{"formula": "monoclinic Ru3Cu4Al3", "sg": "Pm", "case": "Pd incorporated on the Cu sublattice (Pd_Cu) (next to 2 Al, 5 Cu and 5 Ru), dopant: Pd, 12.5%", "xc": "DFT (r2SCAN)", "mean density of states in a window of roughly ±0.4 eV centred on EF [states/eV per atom]": 0.557}
{"formula": "Ni2RuAl3", "sg": "P-3m1", "xc": "DFT-PBE", "(ρλ)_ab [10⁻¹⁶ Ω m²]": 10.97, "ρλ along the c-axis [10⁻¹⁶ Ω m²]": 10.48, "mixing energy relative to RuAl and NiAl in the Pm-3m structure [meV per atom]": 0.906}
{"formula": "2H-SnS2", "case": "ultrathin sheet, 3-layer-thick film", "measured": "SnS2 (P-3m1): electron affinity 4.2 eV", "xc": "hybrid DFT (HSE06)", "CBM depth below vacuum [eV]": 4.97}
{"formula": "GeSe2", "sg": "I-42d", "case": "(110) surface, 10.7 Å film", "xc": "DFT-PBE", "E_vac − E_VBM [eV]": 6.12}
{"formula": "orthorhombic Ga3P2Sb", "sg": "Imm2", "xc": "MACE-MPA-0+D3(BJ) (machine-learned potential)", "V/N [Å³/atom]": 22.7}
{"formula": "PdNiGe2", "sg": "Pmn21", "case": "(100) surface, 5.3 Å film", "xc": "DFT (r2SCAN)", "mean density of states in a window of roughly ±0.2 eV centred on EF [states/eV per atom]": 0.426}
{"formula": "rhombohedral Ta2NbN3", "sg": "R32", "case": "neutral Ta vacancy (V_Ta), 24-site supercell", "xc": "DFT-PBE", "remark": "doubtful: the moment doesn't fit the electron count, so bands are partly filled on this k-mesh", "net μ_spin per cell [Bohr magnetons]": 1.143, "highest spin moment of any atom [Bohr magnetons]": 0.214}
{"formula": "marcasite FeS2", "sg": "Pnnm", "measured": "a = 4.447, b = 5.429, c = 3.385 Å (marcasite, single crystal, 160 K, Pnnm setting, single-crystal X-ray diffraction, on the paper's own axes), density 4.887 g/cm³ (marcasite)", "xc": "DFT-PBE", "lattice parameter a [Å]": 4.437, "b lattice parameter [Å]": 5.411, "c [Å]": 3.390, "D_calc [g/cm³]": 4.895, "mean nearest-neighbour distance [Å]": 2.228, "min. internuclear distance [Å]": 2.228}
{"formula": "Sn2SiGeSe2S6", "case": "sheet", "xc": "HSE06@PBE", "E_vac − E_VBM [eV]": 6.74}
{"formula": "cubic Zr4Co7Si6", "sg": "Im-3m", "case": "Cu incorporated on the Co sublattice (Cu_Co) (6-fold site), 1 in every 14 substituted", "xc": "DFT-PBE", "remark": "doubtful: it includes the strain energy of another functional's geometry", "ΔE_sub [eV]": 1.38}
{"formula": "Pb2CaWO6", "sg": "I4/m", "xc": "r²SCAN+rVV10", "ΔHf [eV/atom]": -2.20}
{"formula": "hexagonal Laves phase HfCr2 (10-10)", "case": "13.0 Å thick film", "xc": "DFT (r2SCAN)", "mean density of states in a window of roughly ±0.2 eV centred on EF [states/eV per atom]": 0.897}